Calculated properties

crystal  space group  case  method  remark  calculated electronic band gap [eV]  measured
tetragonal BaCo₆As₂  P4/mmm  -  r²SCAN  -  0.00  -
cubic Ag₂MoO₄  Fd-3m  -  mBJ  -  3.20  optical gap 3.38 eV (the highest of five samples, the lowest being 3.30 eV, at an unstated temperature, by diffuse reflectance, on a powder)
triclinic C₃₀H₂₀  P-1  at 1 GPa  non-SCC DFTB+LJ (tight binding)  -  1.84  -
orthorhombic Li₂Ba₂AsBi  Amm2  -  HSE  -  1.19  -
trigonal BaNbP₂O₈  P-3m1  -  TM  doubtful: a missing or small moment may come from starting with too little spin, or none  0.00  -
triclinic CoRh₃Sb₄P₄  P1  -  HSE  -  0.59  -
monoclinic Zr₄FeNiAs₂  Pm  -  DFT-LDA  -  0.00  -
orthorhombic Ag₃InSn₃Bi  Pmm2  at 4.5 GPa  SCAN+rVV10  -  0.00  -
C6H3F5O3Se  P-1  at 0.5 GPa  HSE06+D3(BJ)  -  4.74  -
monoclinic ReMoPAs₃  Cm  -  HISS  -  0.00  -
rhombohedral Mg₂Pb₅Se₂Te₅  R3m  -  r2SCAN+rVV10  -  0.23  -
orthorhombic CSe₂  Cmce  at 0.5 GPa  GW (G₀W₀@PBE)  -  4.06  -
Ir7Al  I4/mmm  -  HSE  -  0.00  -
triclinic In₂Ga₂B₄AsP₇  P1  P1 order with 17% unlike pairs  GW (G₀W₀@HSE06)  doubtful: a label or description may not fit the structure that was computed  1.06  -
In₂Si₂P₃Br₃  -  nanosheet  GW (G₀W₀@r2SCAN)  -  3.17  -
tetragonal Sr₂Rh₂GeSi  P4mm  -1% biaxial strain in the (001) plane  MS2  -  0.00  -
orthorhombic Al₄CO₄  Cmc2₁  -1% biaxial strain in the (001) plane  GW (G₀W₀@PBEsol)  -  5.79  -
orthorhombic Y₂S₂Se  Immm  on the lattice of Bi2S2Se  GGA-PBEsol  -  1.98  -
FeCoPd6  P4/mmm  at 5 GPa  DFT-LDA  -  0.00  -
Fe14AlPb  Cmmm  on the lattice of Fe14AlGe  GGA-PBEsol  -  0.00  -
orthorhombic Sn₂Si₄C₅Ge  Pmm2  at 10 GPa  DFT-LDA  -  0.00  -
NaMgBiI6  P312  -  GGA-PBEsol  -  2.58  -
orthorhombic Ta₃W₃Mo₂  Immm  -1.2% uniaxial strain along [001]  HSE  -  0.00  -
SC16 GaAs  -  -3% uniaxial strain along [111]  rSCAN  -  0.00  unstrained GaAs (zincblende, F-43m): band gap 1.4 eV